DFT results

1. CoAsS in P213: full matrix elements in PBEsol, on HSE06's bands electron mobility from full matrix elements 30 cm²/(V s), hole mobility from full matrix elements 360 cm²/(V s)
2. CdP2 in Pna21: DFT-r2SCAN energy of formation -0.20 eV per atom
3. Ir2B in P63/mmc: r2SCAN, intrinsic part, bands filled at 300 K spin Hall conductivity in r2SCAN with the spin along its own flow 243 ħ/e S/cm, spin Hall conductivity in r2SCAN 16 ħ/e S/cm
4. CaHfS3 in Pnma: r2SCAN+rVV10 bulk modulus 80 GPa
5. CuBe2GaS4 in I-42m, temperature: 300, mass of: S, mass: 33.0: Boltzmann equation in r2SCAN, with S's mass set to 33 mean lattice thermal conductivity at 300 K by the Boltzmann equation in r2SCAN, with one element's mass changed 20.16 W/(m K), lattice thermal conductivity in its best direction at 300 K by the Boltzmann equation in r2SCAN, with one element's mass changed 21.35 W/(m K), lattice thermal conductivity in its worst direction at 300 K by the Boltzmann equation in r2SCAN, with one element's mass changed 17.79 W/(m K), ratio of the best direction's lattice thermal conductivity to the worst's at 300 K by the Boltzmann equation in r2SCAN, with one element's mass changed 1.20, mean lattice thermal conductivity with one isotope of each element at 300 K by the Boltzmann equation in r2SCAN, with one element's mass changed 20.61 W/(m K), mean width of the phonons, as a share of their frequency, at 300 K by the Boltzmann equation in r2SCAN, with one element's mass changed 0.80 %
6. AgMg2GaTe4 in I-42m: DFT-r2SCAN lattice thermal conductivity in its best direction at 300 K by the Boltzmann equation in r2SCAN 2.72 W/(m K)
7. layered perovskite Sr2Nb2O7 in Cmc21: r2SCANh volume 13.8 Å³ per atom [measured: volume = 13.58 Å³/atom (diffraction)]
8. LiSmMo2O8 in P2/c: DFT-r2SCAN shear modulus 36 GPa, Young's modulus 96 GPa